* α-VO(SO4): r2SCAN+U mean atomic volume 11 Å^3/atom; vs experimental value: volume 11.48 Å³/atom (diffraction)
* AgAs2O6 (C2/m): r2SCAN density 5.92 g cm⁻³, decomposition energy (negative if stable) -25 meV per atom, atomization energy per atom 3.90 eV atom⁻¹
* ordered SrZr0.5Ti0.5N2 (P4/nmm), (001)-oriented surface: r2SCAN surface energy σ 0.8 J/m^2
* NaSr3SbO6 (R-3c): HSE06 theoretical minimum direct band gap 5.04 eV
* NaCaCuSi (Pmn21), (100) surface: r2SCAN surface energy σ 0.4 J/m^2
* NbVO5 (Pnma): HSE06 theoretical E_gap 3.9 eV
* tetragonal SrTiO3 (I4/mcm): r2SCAN optical dielectric constant calculated with r2SCAN 5.65; vs experimental value: SrTiO3 (perovskite, Pm-3m): electronic permittivity 5.2
* BiRhTi4Sn14O40 (P-1): r2SCANh maximum on-site magnetic moment 0.59 μ_B, magnetization 0.03 T
* A15 W3Si (Pm-3n): r2SCAN heat of formation -0.1 eV atom⁻¹
* Zr2B3 (Cmcm), Cu as a dilute alloying solute: r2SCAN dilute heat of solution of Cu 0.82 eV, dissolution energy of copper at saturation 1.21 eV, misfit volume of Cu 9.1 Å3, heat of solution at saturation minus that from the element 0.38 eV
* BAs3N (P1): HSE06 theoretical E_gap 1.7 eV
* CaY3MgInSe8 (Pmc21): the study of doping limits (r2SCAN+rVV10, against HSE06's band edges) VBM-referenced Fermi energy at the hole-doping limit 1.11 eV, n-type doping limit below the conduction band minimum 0.85 eV, lower of the n-type and p-type doping limits 0.85 eV
* CuIn2PS2 (I-4m2): HSE06 theoretical minimum direct band gap 1.04 eV, theoretical band gap with SOC 1.04 eV, density 4.69 g cm⁻³, decomposition energy (negative if stable) 15 meV per atom
* CuMnAsO4 (Cmcm): r2SCAN+U heat of formation -1.4 eV atom⁻¹
* Tb4Zr2N5 (P-3m1): r2SCAN (remark: 4f moments left out; the magnetic order is undecided) magnetic moment 0.1 μB per atom
* Ag16ZnIn15Se16S15At (P1): HSEsol theoretical E_gap 1.2 eV
* WMoTe4 (Pmc21): vdW-DF-cx heat of formation -0.2 eV atom⁻¹
* Sc2WO6 (P21/c): HSE06 theoretical minimum direct band gap 4.38 eV, theoretical band gap with SOC 4.38 eV
* alpha-B: HSE06 theoretical E_gap 2.1 eV; vs experimental value: B (phase not stated): band gap 1.6 eV
* Pd17Se14 (Cmmm): PBEsol density 8.45 g cm⁻³, decomposition energy (negative if stable) 59 meV per atom, DOS at EF 0.44 per eV per atom
* Zr2MoMnGe2 (P-4m2): r2SCAN mean atomic volume 17 Å^3/atom
* Ba2Ru7O18 (P-1): r2SCAN modulus of elasticity in shear 71 GPa, Young modulus 180 GPa
* ordered Rb0.25K0.5Na0.25InO2 (R-3m): r2SCANh heat of formation -1.8 eV atom⁻¹
* Zr2CuAs (P21/m): r2SCAN formation energy of the most stable exchange antisite pair 0.88 eV